Computed values

monoclinic BiC₄O₆Sb (space group Cm, monoclinic); r2SCAN+D3(BJ); formation energy per atom -0.91 eV atom⁻¹
orthorhombic K₂LiNaSeTe (space group I2₁2₁2₁, orthorhombic); PET-OMat-S (machine-learned potential); volume per atom 30.6 Å3/atom
RbLi2F3 (space group Immm); GGA-PBEsol; bulk modulus 49 GPa
hexagonal gold lithium indium oxide (AuLiIn₂O₄) (space group P6̄m2, hexagonal), 4 GPa; GGA-PBEsol; lowest zone-centre optic mode frequency (negative when imaginary) -158.4 cm⁻¹
tetragonal Mg₃ZrRh₄ intermetallic (space group P4/mmm, tetragonal); HISS; DOS within ~0.2 eV of EF 0.269 states/eV per atom
tetragonal CoRh₂Pt intermetallic (space group I4̄m2, tetragonal); TPSS (remark: doubtful: it includes the strain energy of another functional's geometry); formation energy per atom 0.00 eV atom⁻¹
rhombohedral gallium aluminum phosphide (Ga₄Al₃P₇) (space group R3m, rhombohedral); PET-OMAD-S (machine-learned potential); lowest zone-centre optic mode frequency (negative when imaginary) 44.43 cm⁻¹; directionally averaged lattice thermal conductivity κL at 300 K 42.01 W m-1 K-1; κL (⊥ c, 300 K) 48.51 W m-1 K-1; c-axis component of the lattice thermal conductivity tensor at 300 K 29.00 W m-1 K-1; average κL at 300 K (isotopically pure) 43.61 W m-1 K-1
cubic GeO₈SnZn₄ (space group F4̄3m, cubic); r²SCAN; me* 0.24 m0
NiAlSb (space group F-43m); HSE; theoretical bandgap 0.00 eV
cubic ZrIrCoAl intermetallic (space group F4̄3m, cubic), +2.4% biaxial strain parallel to (001); HISS (remark: without LO-TO splitting); ω_max(Γ) 298 cm⁻¹
tetragonal magnesium zinc oxide (Mg₂Zn₃O₅) (space group I4/mmm, tetragonal); DD-r2SCANH; theoretical smallest valence-to-conduction band gap at the same k-point 5.504 eV; vs measured: Zn0.6Mg0.4O (alloy, wurtzite, P63mc): optical gap 4.35 eV (film, 298 K, direct-gap plot, excitonic edge, barrier layer, optical transmittance)
tetragonal BCuS₂ (space group I4̄2d, tetragonal), uniaxial strain ε = +4.5% along [001]; PET-MAD-S 1.6+D3(BJ) (machine-learned potential); strain energy Es 10.19 meV/atom; applied uniaxial stress (σ > 0 for tension) 5.305 GPa
rhombohedral manganese platinum fluoride (MnPtF₆) (space group R3̄, rhombohedral); r²SCAN; volume per atom 13.3 Å3/atom; vs measured: volume 13.30 Å³/atom (diffraction)
hexagonal FLaS (space group P6̄m2, hexagonal); HSE; theoretical bandgap 2.50 eV; vs measured: FLaS (tetragonal, PbFCl type, P4/nmm): optical gap 3.0 eV (diffuse reflectance)
monoclinic BBaS₄Y (space group C2/m, monoclinic); WC; me* 0.62 m0
15R-SiC (space group R3m), -0.8% biaxial strain in the (11-20) plane; r²SCAN; volume per atom 10.2 Å3/atom; vs measured: unstrained SiC (P3m1): volume 10.34 Å³/atom (diffraction)
D022 Al₃Nb (space group I4/mmm, tetragonal); HSE (remark: doubtful: it includes the strain energy of another functional's geometry); formation energy per atom -0.53 eV atom⁻¹
rhombohedral francium bismuth bromide (FrBiBr₆) (space group R3̄, rhombohedral); PET-MAD-S 1.6 (machine-learned potential); bulk modulus 16 GPa
trigonal gallium aluminum nitride (GaAl₂N₃) (space group P3̄m1, trigonal); PET-OMAD-S (machine-learned potential); directionally averaged lattice thermal conductivity κL at 300 K 17.08 W m-1 K-1; κL (⊥ c, 300 K) 18.31 W m-1 K-1; c-axis component of the lattice thermal conductivity tensor at 300 K 14.63 W m-1 K-1; average κL at 300 K (isotopically pure) 17.21 W m-1 K-1
RbMgAgTe2 (space group I-4m2), -0.5% uniaxial strain along [001]; HSE; theoretical smallest valence-to-conduction band gap at the same k-point 2.382 eV
Rh3AsP (space group I212121), +0.8% biaxial strain in the (100) plane; PBEsol+DMFT; largest long-lived d-shell local moment in the paramagnetic state 0.082 μB; largest instantaneous d-shell magnetic moment 1.183 μB; quasiparticle mass renormalisation 1.107
InAl3N2As2 (space group P3m1), +3.6% shear strain between [1-100] and [11-20]; GGA-PBEsol; lowest zone-centre optic mode frequency (negative when imaginary) 49.87 cm⁻¹
tetragonal LaSc₂Zn intermetallic (space group P4/mmm, tetragonal); GGA-PBEsol; lowest zone-centre optic mode frequency (negative when imaginary) 88.39 cm⁻¹
cubic calcium fluoride (CaF₂) (space group Fm3̄m, cubic); r²SCAN; modulus of rigidity (Hill average) 44.74 GPa; Hill Young's modulus EH 115.3 GPa; elastic stiffness coefficient c11 171.1 GPa; elastic stiffness coefficient c12 50.66 GPa; elastic stiffness coefficient c44 36.60 GPa; VRH Poisson's ratio 0.288; vs measured: shear modulus 42 GPa (cubic, polycrystal, 293 K), Young's modulus 98.5 GPa (polycrystal, 298 K, Irtran 3, hot-pressed), C11 164.2 GPa (298 K, adiabatic), C12 46 GPa (293 K), C44 33.9 GPa (293 K), Poisson's ratio 0.29 (cubic, polycrystal, 293 K)